First-principles data

* Ca2Zn4Ga3Al (C222), Pb substituting for Ga (5-fold site), 1 in 9: r²SCAN-L N(E) within ~0.4 eV of E_F 0.321 states/eV per atom
* Mo2Ru2CN (Pm), neutral Mo vacancy (next to 2 C and 1 N), 36-atom cell: r2SCAN average displacement of first-nearest-neighbor atoms away from the defect site 0.055 Å, largest atomic shift in the host crystal 0.124 Å
* ordered Sn0.1875Ge0.6875Si0.125 (P3m1, no. 156), Al-on-Ge substitution (site 8 of 11), substituted fraction x = 1/33: r2SCAN lattice parameter a 4.090 Å, lattice constant c 27.12 Å, average bond length at the dopant site (4 nearest neighbors) 2.481 Å, per-atom volume change ΔV/V_0 -0.307 %
* K2Li2RhO4 (C2/m, no. 12): SCAN maximum site-projected spin moment 0.598 Bohr magnetons
* (100)-oriented Ba6Mg2In surface (Fmmm, no. 69), film thickness 6.1 Å: PBEsol N(E) within ~0.2 eV of E_F 1.074 states/eV per atom
* Hf2SnSe6 (C2/m, no. 12), isolated sheet, 2-layer-thick film: optB86b-vdW calculated E_g^dir 0.871 eV
* fcc iridium, Er on a lattice site, substituted fraction x = 1/27: r²SCAN+SOC maximum site-projected spin moment 2.785 Bohr magnetons, maximum magnitude of the site-projected orbital moment 1.019 Bohr magnetons
* MnCo4Pd (P2/m, no. 10): PBEsol+DMFT max. long-lived d moment (PM state) 3.406 Bohr magnetons, largest instantaneous d-electron local moment 3.595 Bohr magnetons
* Ba8SrPt4 (P-1, no. 2), neutral Ba vacancy (site 1 of 4), relative to the pure elements, supercell of 26 atoms: HSE06 (remark: doubtful: it includes the strain energy of another functional's geometry) formation enthalpy 2.41 eV
* KTlTe2 (I4/mcm, no. 140): r2SCAN elastic tensor component C44 7.88 GPa, ν_H 0.259, polycrystalline longitudinal sound velocity 2.343 km s⁻¹, polycrystalline shear wave velocity 1.335 km s⁻¹, Debye temperature (elastic) 134.2 K
* Fe2Rh3Cu (P-3m1, no. 164): r2SCAN frequency of the lowest Γ-point optical mode (negative values denote imaginary frequencies) 81.41 cm^-1
* Ir2AuSi2 (I4/mmm), As substituting for Si, 1 in 18: r2SCAN N(E) within ~0.4 eV of E_F 0.181 states/eV per atom
* (110)-oriented Ti2W surface (I4/mmm, no. 139), film thickness 11.3 Å: r2SCAN γ_surf 2.27 J m⁻²
* Ta4Nb2Si2C7P (Pm, no. 6), small pair separation: r²SCAN+SOC N(E) within ~0.4 eV of E_F 0.281 states/eV per atom
* Ca2BiAs (P4/mmm, no. 123), neutral interstitial Bi, relative to the pure elements, supercell of 32 atoms: HSE06 (remark: doubtful: it includes the strain energy of another functional's geometry) formation enthalpy 2.14 eV
* InAl3As4 (P-4m2), neutral Al vacancy (site 1 of 3), 32-atom cell, from the pure elements: r²SCAN+D3(BJ)-ATM (remark: doubtful: it includes the strain energy of another functional's geometry) formation enthalpy 4.44 eV
* red lead (Pbam, no. 55): HSE06 calculated widest band gap in the vicinity of the Fermi level 2.044 eV, calculated HOMO-LUMO energy gap ΔE_HL 2.044 eV; vs lab value: Pb3O4 (red lead, P42/mbc): band gap = 2.25 eV
* NbAgIn2 (P4/mmm), neutral Nb interstitial, 32-atom cell: MS-B86bl N(E) within ~0.4 eV of E_F 0.445 states/eV per atom
* ThTlTe2Br (P21/m), (110) surface, 8.0 Å film: PBEsol γ_surf 0.39 J m⁻²
* InBiTe2 (R3m): HSE06 calculated E_gap 0.52 eV
* Ba2Pt4Ga3Sb (C222): r²SCAN+D3(BJ)-ATM N(E) within ~0.4 eV of E_F 0.383 states/eV per atom
* Hg3SSe2 (Cc, no. 9), In-on-Hg substitution (site 3 of 3), substituted fraction x = 1/18: SG4 (remark: doubtful: it includes the strain energy of another functional's geometry) substitutional energy -0.40 eV
* ZrSiO4 (Pmn21): HSE06 mean atomic volume 11.0 Å^3/atom; vs lab value: ZrSiO4 (I41/amd): volume = 10.94 Å³/atom (diffraction)
* (10-10)-oriented MgYPd4Sn2 surface (R-3m, no. 166), film thickness 4.0 Å: HSE06 N(E) within ~0.2 eV of E_F 0.455 states/eV per atom